InHf2NbO8 (P1) | HSE06 | calculated bandgap energy 4.45 eV
YCo$_3$B$_2$ (P6/mmm), double counting: fixed, kelvin: 600 | PBEsol+DMFT at 600 K with a fixed double counting | smaller of the magnetic-ion shares of the valence and conduction band edge states in DMFT, taken as 0 when no gap exists or a wide band sets it 0.0 %
Cs$_2$CoO$_3$ (Cmcm) | r2SCAN+U | maximum magnetic moment on an individual atom 2.15 μB | saturation magnetization 0.00 T | FM stabilisation energy against the most favourable competing order -28.9 meV per magnetic atom
Cu2FeGeSe4 (I-42m) | r2SCANh | E$_g$ (r2SCANh) 1.15 eV | difference between the direct and fundamental band gaps (r2SCANh) 0.24 eV
Li2FeSiO4 (Pnma) | r2SCAN+U | calculated bandgap energy 3.11 eV
K$_{10}$Nb$_{10}$V$_6$O$_{45}$ (P$\bar{3}$m1) | r2SCAN+rVV10 | magnetization M 0.00 μB per atom
BiInS$_3$ (Pnma) | r2SCAN | calculated bandgap energy 1.83 eV; vs experiment: BiInS3 (Pnma): band gap 1.3 eV (film, 500 nm, optical absorption)
ZrMn$_2$B$_2$C (Cmmm) | PBE | mass density 6.49 g/cm³ | cohesive energy (E$_{coh}$) 6.20 eV per atom | density of states at the Fermi energy 0.51 per eV per atom
Cs$_2$MgSiO$_4$ (I$\bar{4}$) | r2SCAN | mass density 4.58 g/cm³ | energy relative to competing phases -25 meV per atom | cohesive energy (E$_{coh}$) 5.01 eV per atom
TiVF6 (R3) | r2SCAN+U | mean atomic volume 13.7 Å³ per atom
CsPbLuF$_6$ (C2/m) | PBE | mass density 6.97 g/cm³ | energy relative to competing phases 58 meV per atom | cohesive energy (E$_{coh}$) 4.80 eV per atom
Cs$_4$Pb$_2$Sn$_3$ (P2$_1$) | HSE06 | calculated bandgap energy 1.09 eV
Ca$_2$YN$_2$ (P$\bar{3}$m1) | r2SCAN | maximum magnetic moment on an individual atom 0.03 μB | saturation magnetization 0.04 T | abs(P(E$_F$)) 22 %
K$_2$CuP (Cmcm) | HSE06 | calculated bandgap energy 1.90 eV
BaAl2O4 (I-4) | PBE | calculated bandgap energy 4.22 eV; vs experiment: BaAl2O4 (P63): optical gap 6.5 eV (roughly, at 10 K, by ultraviolet excitation spectroscopy, on a powder)
Rb$_2$KCdCl$_5$ (Pmm2) | r2SCAN+rVV10 | formation energy from the elements -1.99 eV per atom
Co3OF5 (P1) | PBE+U | calculated smallest direct band-gap energy E$_g$,dir 1.32 eV
MnFeO$_3$ (P1) | r2SCAN | mean atomic volume 10.0 Å³ per atom
KNiPO$_4$ (Pna2$_1$) | r2SCAN+U | formation energy from the elements -2.20 eV per atom
Li$_3$U$_2$Sb$_3$ (P6$_3$/mcm) | PBE | mass density 7.29 g/cm³ | energy relative to competing phases 57 meV per atom | cohesive energy (E$_{coh}$) 3.56 eV per atom | density of states at the Fermi energy 0.94 per eV per atom
Rb$_2$KAu$_7$ (P3m1) | r2SCAN | mean atomic volume 26.5 Å³ per atom
RaBa$_3$Ta$_2$O$_9$ (P321) | TASK | calculated bandgap energy 4.94 eV
TiPtGa (P6$_3$/mmc), no spin | r2SCAN | modulus of elasticity in shear 60 GPa | Young's modulus (Y) 162 GPa
LiOsB (Fddd) | r2SCAN | magnetization M 0.00 μB per atom
LiCaC$_2$N (Cm) | PBEsol | mean atomic volume 12.2 Å³ per atom
Ni$_3$Mn$_2$F$_{10}$ (C2/m) | PBE | maximum magnetic moment on an individual atom 4.07 μB | saturation magnetization 0.52 T | FM stabilisation energy against the most favourable competing order -95 meV per magnetic atom
K$_2$LiLuF$_6$ (Fm$\bar{3}$m) | r2SCAN | mean atomic volume 14.3 Å³ per atom
GdCo$_2$Ni$_4$Si$_4$ (Amm2) | r2SCAN | modulus of elasticity in shear 92 GPa | Young's modulus (Y) 237 GPa
Sr$_4$Fe$_4$O$_{11}$ (Pmmm) | r2SCAN | mass density 5.50 g/cm³ | energy relative to competing phases 28 meV per atom | cohesive energy (E$_{coh}$) 5.32 eV per atom | density of states at the Fermi energy 0.07 per eV per atom
Cs$_2$ThO$_3$ (C2/m) | HSE06 | calculated smallest direct band-gap energy E$_g$,dir 4.44 eV | calculated band gap with SOC 4.27 eV
Fe$_4$TlSb$_{12}$ (Im$\bar{3}$) | r2SCAN | mass density 7.90 g/cm³ | energy relative to competing phases 42 meV per atom | cohesive energy (E$_{coh}$) 2.98 eV per atom | density of states at the Fermi energy 0.23 per eV per atom
W$_5$CoC$_6$ (P$\bar{6}$2m) | r2SCAN | maximum magnetic moment on an individual atom 1.40 μB | saturation magnetization 0.00 T | abs(P(E$_F$)) 0.0 % | FM stabilisation energy against the most favourable competing order -16 meV per magnetic atom